First-principles data

## LaCo2B2 (I4/mmm), -3% (001) biaxial strain, out-of-plane dimension fixed
DFT-r2SCAN results
D(E) averaged from about 0.2 eV below to about 0.2 eV above EF: 0.429 states/eV per atom
ħω_p (directional average): 4.061 eV
intraband plasma frequency ωp (E ∥ ab): 3.783 eV
Drude plasma frequency for light polarized along c: 4.567 eV
direction-averaged ρλ: 13.30 10⁻¹⁶ Ω m²
basal-plane ρλ: 14.99 10⁻¹⁶ Ω m²

## Ti3Cu2Al (P4/mmm)
DFT-r2SCAN results
D(E) averaged from about 0.2 eV below to about 0.2 eV above EF: 0.991 states/eV per atom
ħω_p (directional average): 4.276 eV
intraband plasma frequency ωp (E ∥ ab): 4.666 eV
Drude plasma frequency for light polarized along c: 3.362 eV
direction-averaged ρλ: 9.821 10⁻¹⁶ Ω m²
basal-plane ρλ: 7.681 10⁻¹⁶ Ω m²

## LaYInZn (F-43m)
mBEEF results
D(E) averaged from about 0.2 eV below to about 0.2 eV above EF: 0.812 states/eV per atom
average Fermi velocity: 3.103 10⁵ m/s

## Ta6MoRh (Cmmm)
r²SCAN-L results
D(E) averaged from about 0.2 eV below to about 0.2 eV above EF: 0.735 states/eV per atom

## ZnSiAs2 (R3m), under an applied pressure of 4.5 GPa
MGGAC results
D(E) averaged from about 0.2 eV below to about 0.2 eV above EF: 0.043 states/eV per atom

## IrIn6 (P4/mmm), under an applied pressure of 4 GPa
HISS results
remark: doubtful
D(E) averaged from about 0.2 eV below to about 0.2 eV above EF: 0.393 states/eV per atom

## L12 Pt3In (Pm-3m), uniaxially strained by +3.6% along [001]
DFT-r2SCAN results
D(E) averaged from about 0.2 eV below to about 0.2 eV above EF: 0.748 states/eV per atom
average Fermi velocity: 3.975 10⁵ m/s
uniaxial tensile stress (negative in compression): 5.559 GPa

## ZrTa2N (P4/nmm)
WC results
D(E) averaged from about 0.2 eV below to about 0.2 eV above EF: 0.655 states/eV per atom

## BaMn2Sb2 (I4/mmm)
vdW-DF-C09 results
remark: not the ground state
D(E) averaged from about 0.2 eV below to about 0.2 eV above EF: 0.853 states/eV per atom
spin polarization P close to the Fermi level: -40.42 %
maximum site-projected spin moment: 3.417 Bohr magnetons
experiment: ordered moment 3.83 μB (tetragonal ThCr2Si2-type, single crystal, for Mn, 6 K, single-crystal neutron diffraction)

## BaZn3 (P4/mmm)
DFT-PBEsol results
D(E) averaged from about 0.2 eV below to about 0.2 eV above EF: 0.592 states/eV per atom
Voigt–Reuss–Hill shear modulus: 8.22 GPa
Hill-averaged Young's modulus: 22.91 GPa
ħω_p (directional average): 5.677 eV
intraband plasma frequency ωp (E ∥ ab): 6.364 eV
Drude plasma frequency for light polarized along c: 3.960 eV

## Hf2ZnN (R-3m), (0001) in-plane biaxial strain of -1.2%
DFT-HSE06 results
D(E) averaged from about 0.2 eV below to about 0.2 eV above EF: 0.302 states/eV per atom
total energy per atom referenced to zero strain: 4.333 meV/atom
mean biaxial stress (tension positive): -3.672 GPa

## Sc3Ru2Pt (P4/mmm)
DFT-HSE06 results
D(E) averaged from about 0.2 eV below to about 0.2 eV above EF: 0.348 states/eV per atom

## Cd2SeTe (R-3m)
DFT-r2SCAN results
D(E) averaged from about 0.2 eV below to about 0.2 eV above EF: 0.245 states/eV per atom
average Fermi velocity: 4.049 10⁵ m/s

## Y2TiIn2 (Immm)
LDA (VWN) results
D(E) averaged from about 0.2 eV below to about 0.2 eV above EF: 1.207 states/eV per atom
spin polarization P close to the Fermi level: 10.57 %
maximum site-projected spin moment: 0.731 Bohr magnetons

## Ag3In2 (P-3m1)
HSE12 results
D(E) averaged from about 0.2 eV below to about 0.2 eV above EF: 0.222 states/eV per atom

## TaMo (Cmme)
DFT-PBEsol results
D(E) averaged from about 0.2 eV below to about 0.2 eV above EF: 0.665 states/eV per atom
average Fermi velocity: 6.076 10⁵ m/s
ħω_p (directional average): 7.450 eV
direction-averaged ρλ: 6.790 10⁻¹⁶ Ω m²

## IrAl2 (P-62m)
AM05 results
D(E) averaged from about 0.2 eV below to about 0.2 eV above EF: 0.243 states/eV per atom

## CoRu3Ni4 (P4/mmm)
WC results
D(E) averaged from about 0.2 eV below to about 0.2 eV above EF: 1.458 states/eV per atom
spin polarization P close to the Fermi level: -25.82 %
maximum site-projected spin moment: 1.834 Bohr magnetons

## Pd7Ir (Fm-3m)
vdW-DF-C09 results
D(E) averaged from about 0.2 eV below to about 0.2 eV above EF: 1.723 states/eV per atom

## ScCd2 (P6/mmm)
BEEF-vdW results
D(E) averaged from about 0.2 eV below to about 0.2 eV above EF: 0.803 states/eV per atom
average Fermi velocity: 4.625 10⁵ m/s
Voigt–Reuss–Hill shear modulus: 30.78 GPa
Hill-averaged Young's modulus: 78.54 GPa
elastic stiffness constant C11: 115.7 GPa
elastic stiffness constant C12: 40.53 GPa

## SrAg2Ga (R-3m)
r²SCAN+D3(BJ)-ATM results
D(E) averaged from about 0.2 eV below to about 0.2 eV above EF: 0.467 states/eV per atom
average Fermi velocity: 7.049 10⁵ m/s

## Ge6SiC (R3m), uniaxially strained by +0.5% along [0001]
MS-B86bl results
D(E) averaged from about 0.2 eV below to about 0.2 eV above EF: 0.061 states/eV per atom

## TiAu5 (Cmmm), under an applied pressure of 15 GPa
DFT-r2SCAN results
D(E) averaged from about 0.2 eV below to about 0.2 eV above EF: 0.521 states/eV per atom
spin polarization P close to the Fermi level: 24.80 %
maximum site-projected spin moment: 0.725 Bohr magnetons

## Hf4Nb4InSn (Cmmm)
DFT (LDA) results
D(E) averaged from about 0.2 eV below to about 0.2 eV above EF: 0.821 states/eV per atom

## TiCuZnGa (Pmmm)
DFT-r2SCAN results
D(E) averaged from about 0.2 eV below to about 0.2 eV above EF: 0.646 states/eV per atom
average Fermi velocity: 3.926 10⁵ m/s
ħω_p (directional average): 4.801 eV
direction-averaged ρλ: 10.12 10⁻¹⁶ Ω m²

## TiSe2 (P42/mnm)
DFT-r2SCAN results
D(E) averaged from about 0.2 eV below to about 0.2 eV above EF: 0.136 states/eV per atom

## ScMnCo4 (F-43m), on the lattice of YMnCo4
OFR2 results
D(E) averaged from about 0.2 eV below to about 0.2 eV above EF: 1.046 states/eV per atom
spin polarization P close to the Fermi level: -76.10 %
maximum site-projected spin moment: 3.748 Bohr magnetons

## In2Al2NSb3 (R3m)
DFT-r2SCAN results
D(E) averaged from about 0.2 eV below to about 0.2 eV above EF: 0.133 states/eV per atom

## TeS (P63mc)
DFT (LDA) results
D(E) averaged from about 0.2 eV below to about 0.2 eV above EF: 0.410 states/eV per atom
average Fermi velocity: 2.887 10⁵ m/s

## LuGeBi (Cmcm)
PBEsol+U+D3(BJ) results
D(E) averaged from about 0.2 eV below to about 0.2 eV above EF: 0.368 states/eV per atom

## Y4AgAl3 (I4/mmm)
DFT-PBEsol results
D(E) averaged from about 0.2 eV below to about 0.2 eV above EF: 0.606 states/eV per atom
Voigt–Reuss–Hill shear modulus: 34.25 GPa
Hill-averaged Young's modulus: 88.33 GPa
elastic stiffness constant C11: 128.6 GPa
elastic stiffness constant C12: 18.52 GPa
elastic stiffness constant C13: 61.85 GPa

## Hf2ZrS4Te2 (P3m1)
r²SCAN+D3(BJ) results
D(E) averaged from about 0.2 eV below to about 0.2 eV above EF: 0.195 states/eV per atom